Calculated properties

crystal & symmetry & system & observed & theory & remark & result \\
\hline
La6MoO12 & R-3 & +0.75% biaxial strain in the (10-10) plane & - & GGA-PBEsol & - & volume 15.7 Å³ per atom \\
ScAgGa & P-6m2 & - & - & AM05 & - & formation energy -0.48 eV per atom \\
Cs2TeBr4I2 & I4/mmm & - & - & HSE06 hybrid DFT & - & density 4.205 g/cm³; mean distance to the nearest neighbour 3.060 Å; lattice constant a 8.199 Å; lattice constant c 11.36 Å; mean distance from the Cs site to its 8 nearest neighbours 4.062 Å \\
CsRbTe & P4/nmm & -3% biaxial strain in the (001) plane & - & WC & - & theoretical smallest direct gap 1.930 eV \\
D03 Mg3Y & - & - & - & MACE-MPA-0 (machine-learned potential) & - & formation energy -0.08 eV per atom \\
Ag2CdGeTe2Se2 & C2 & - & - & AM05 & doubtful: the gap is so narrow that the bands may be crossed or inverted & theoretical band gap 0.05 eV \\
Ca2MgO3 & Immm & at 3 GPa & - & mBEEF & - & volume 12.3 Å³ per atom \\
InGa3Al2Sb6 & Pmm2 & - & - & GGA-PBEsol & - & transverse speed of sound in a polycrystal 2.341 km/s; elastic Debye temperature 250.2 K \\
Li2Sr2PSb & P-6m2 & on the lattice of Li2Sr2PAs & - & HSE06 hybrid DFT & - & mean distance to the nearest neighbour 2.765 Å; mean distance from the Sb site to its 3 nearest neighbours 2.552 Å \\
In5Ga2P5As2 & R3m & at 3 GPa & - & SevenNet-0 (machine-learned potential) & - & volume 24.4 Å³ per atom \\
ordered Zn1.5Cd0.5OS & C2 & +1% biaxial strain in the (001) plane & - & evGW@r2SCAN & - & theoretical band gap 2.57 eV \\
TiMoP & Pmmn & - & - & HSE03 & - & density of states within about 0.2 eV of the Fermi level 0.536 states/eV per atom \\
Cs2Nb2TeSSe4 & P1 & - & - & r2SCAN meta-GGA & - & lowest optical phonon at the zone centre (negative if imaginary) 31.41 cm⁻¹ \\
IrCu3 & Pm-3m & - & - & GGA-PBEsol & - & volume 12.1 Å³ per atom \\
Al3PAs2 & Imm2 & - & - & WC & - & theoretical smallest direct gap 1.474 eV \\
RbAuSeS & Pmc21 & - & - & SevenNet-l3i5 (machine-learned potential) & - & bulk modulus 20 GPa \\
WMo2O8 & P-3m1 & +3% biaxial strain in the (0001) plane, other dimensions held & - & rVV10 & without LO-TO splitting & highest zone-center phonon 910 cm⁻¹ \\
ordered Cd0.25Hg0.25Zn0.5Se & Amm2 & - & - & PET-OMat-S (machine-learned potential) & - & formation energy -0.54 eV per atom \\
BaMgTe2 & R-3m & - & - & r2SCAN meta-GGA & - & formation energy -1.47 eV per atom \\
SrHfPd2 & P4/mmm & - & - & GGA-PBEsol & without LO-TO splitting & highest zone-center phonon 162 cm⁻¹ \\
monteponite (CdO) & - & - & formation enthalpy = -254.6 kJ/mol, or -1.319 eV/atom (cubic, 293 K) & revTPSS & - & formation energy -1.05 eV per atom \\
ZrRh2Au & P4/mmm & on the lattice of ZrRh2Cu & - & HSE12s & - & lowest optical phonon at the zone centre (negative if imaginary) 139.4 cm⁻¹ \\
MoCu2Al & P4/mmm & - & - & HSE06 hybrid DFT & - & lowest optical phonon at the zone centre (negative if imaginary) 156.0 cm⁻¹ \\
VPd2 & Immm & -1.6% uniaxial strain along [001] & unstrained VPd2 (Immm): volume = 14.18 Å³/atom (diffraction) & HSE06 hybrid DFT & - & volume 13.9 Å³ per atom \\